Calculated properties

Mg2LuTaO6 (R3) | DFT (PBEsol) (remark: without LO-TO splitting) | highest phonon wavenumber at q = 0 (without LO–TO splitting) 759 1/cm
tetragonal Mg2HfGa (P4/mmm) | hybrid DFT (HSE06) (remark: without LO-TO splitting) | highest phonon wavenumber at q = 0 (without LO–TO splitting) 316 1/cm
trigonal Ta4V6PbSi (P-3m1) | PET-OMat-S (machine-learned potential) (remark: without LO-TO splitting) | highest phonon wavenumber at q = 0 (without LO–TO splitting) 406 1/cm
trigonal Ta2VSiC4 (P3m1) | PET-OMat-S (machine-learned potential) (remark: without LO-TO splitting) | highest phonon wavenumber at q = 0 (without LO–TO splitting) 698 1/cm
cubic WPd3 (Pm-3n) | hybrid DFT (HSE06) (remark: without LO-TO splitting) | highest phonon wavenumber at q = 0 (without LO–TO splitting) 363 1/cm
triclinic C6H2B2Cl2O4 (P-1) | HSE06+D3 (remark: without LO-TO splitting) | highest phonon wavenumber at q = 0 (without LO–TO splitting) 3260 1/cm
monoclinic Sr2Cu2SnSe5 (C2/m) | PET-OMat-S (machine-learned potential) (remark: without LO-TO splitting) | highest phonon wavenumber at q = 0 (without LO–TO splitting) 188 1/cm
tetragonal Sc4CP2 (I4/mmm) | PET-OMat-S (machine-learned potential) (remark: without LO-TO splitting) | highest phonon wavenumber at q = 0 (without LO–TO splitting) 643 1/cm
orthorhombic Fe2Co3PtNi2 (Pmm2) | DFT (PBEsol) (remark: without LO-TO splitting) | highest phonon wavenumber at q = 0 (without LO–TO splitting) 277 1/cm
Sc5Au3 (P4/mmm) | MACE-MPA-0 (machine-learned potential) (remark: without LO-TO splitting) | highest phonon wavenumber at q = 0 (without LO–TO splitting) 171 1/cm
tetragonal SrAg2Al2 (P4/nmm) | DFT (PBEsol) (remark: without LO-TO splitting) | highest phonon wavenumber at q = 0 (without LO–TO splitting) 259 1/cm
orthorhombic Ga2SeTe2 (Imm2) | PET-OMAD-S+D3(BJ) (machine-learned potential) (remark: without LO-TO splitting) | highest phonon wavenumber at q = 0 (without LO–TO splitting) 266 1/cm
PbZn3Se3Te (Pmm2) | PET-OMAD-S (machine-learned potential) (remark: without LO-TO splitting) | highest phonon wavenumber at q = 0 (without LO–TO splitting) 213 1/cm
MgCoPb (P4/nmm) | vdW-DF2 (remark: without LO-TO splitting) | highest phonon wavenumber at q = 0 (without LO–TO splitting) 245 1/cm
orthorhombic Al5As3Se3 (Pmm2) | SevenNet-0 (machine-learned potential) (remark: without LO-TO splitting) | highest phonon wavenumber at q = 0 (without LO–TO splitting) 389 1/cm
TiZrAl4 (F-43m) | PET-OMAD-S (machine-learned potential) (remark: without LO-TO splitting) | highest phonon wavenumber at q = 0 (without LO–TO splitting) 515 1/cm
Ba2Si3O8 (P21) | DFT (r2SCAN) (remark: without LO-TO splitting) | highest phonon wavenumber at q = 0 (without LO–TO splitting) 1164 1/cm
trigonal SrZrTeO6 (P312) | SevenNet-l3i5 (machine-learned potential) (remark: without LO-TO splitting) | highest phonon wavenumber at q = 0 (without LO–TO splitting) 665 1/cm
rhombohedral thallium hexafluoroantimonate (TlSbF6) (R-3) | PET-MAD-S 1.6 (machine-learned potential) (remark: without LO-TO splitting) | highest phonon wavenumber at q = 0 (without LO–TO splitting) 627 1/cm
Sc2SbTe (Pmmn) | DFT (PBEsol) (remark: without LO-TO splitting) | highest phonon wavenumber at q = 0 (without LO–TO splitting) 258 1/cm
monoclinic Nb4Ru5Ag (C2/m) | PET-MAD-S 1.6 (machine-learned potential) (remark: without LO-TO splitting) | highest phonon wavenumber at q = 0 (without LO–TO splitting) 230 1/cm
C18Br6 (Fdd2), at 1.5 GPa | HSE06+D3(BJ) (remark: without LO-TO splitting) | highest phonon wavenumber at q = 0 (without LO–TO splitting) 2284 1/cm
trigonal Cd4Zn2S3Te3 (P3m1) | SOGGA (remark: without LO-TO splitting) | highest phonon wavenumber at q = 0 (without LO–TO splitting) 318 1/cm
orthorhombic NiCuAl3 (Imm2) | PET-OMat-S (machine-learned potential) (remark: doubtful: it relaxed to a cell whose proportions differ from the given one's by over 8%; without LO-TO splitting) | highest phonon wavenumber at q = 0 (without LO–TO splitting) 389 1/cm
orthorhombic Mg2BeS2Te (Cmc21) | PET-OMat-S (machine-learned potential) (remark: without LO-TO splitting) | highest phonon wavenumber at q = 0 (without LO–TO splitting) 517 1/cm
Cl (Cmce), at 6 GPa | r²SCAN+D3(BJ) (remark: without LO-TO splitting) | highest phonon wavenumber at q = 0 (without LO–TO splitting) 493 1/cm [observed: Cl (Cmce) at ambient pressure: highest zone-centre phonon 540 cm⁻¹ (15 K, Raman spectroscopy)]
tetragonal VCrIr6 (P4/mmm) | DFT (PBEsol) (remark: without LO-TO splitting) | highest phonon wavenumber at q = 0 (without LO–TO splitting) 253 1/cm
Mg2Pt9Au (P4/mmm) | PET-OMat-S (machine-learned potential) (remark: without LO-TO splitting) | highest phonon wavenumber at q = 0 (without LO–TO splitting) 279 1/cm
tetragonal MgBeZn2Se4 (I-42m) | MACE-MPA-0 (machine-learned potential) (remark: without LO-TO splitting) | highest phonon wavenumber at q = 0 (without LO–TO splitting) 451 1/cm
cubic HfTa (Pm-3m), biaxially strained by -1.5% in the (001) plane | hybrid DFT (HSE06) (remark: without LO-TO splitting) | highest phonon wavenumber at q = 0 (without LO–TO splitting) 129 1/cm
tetragonal Pt4Cd3Al (I4/mmm) | DFT (PBEsol) (remark: without LO-TO splitting) | highest phonon wavenumber at q = 0 (without LO–TO splitting) 253 1/cm
triclinic C15H10O2 (P-1), 2 GPa | r²SCAN+D3(BJ) (remark: without LO-TO splitting) | highest phonon wavenumber at q = 0 (without LO–TO splitting) 3250 1/cm